{"compound": "NaCdC12", "space_group": "P6/mmm", "method": "PBEsol", "volume [Å³/atom]": 12.9}
{"compound": "Li2Pt5Zn5", "space_group": "Cmm2", "system": "-0.5% biaxial strain in the (001) plane", "method": "PBEsol", "volume [Å³/atom]": 16.3}
{"compound": "Ni2In-type Mg2Sn", "method": "SevenNet-l3i5 (machine-learned potential)", "volume [Å³/atom]": 23.2, "expt.": "Mg2Sn (Fm-3m): volume = 25.80 Å³/atom (diffraction)"}
{"compound": "orthorhombic NaAlSTe", "space_group": "Pmm2, no. 25", "method": "PBEsol", "volume [Å³/atom]": 28.0}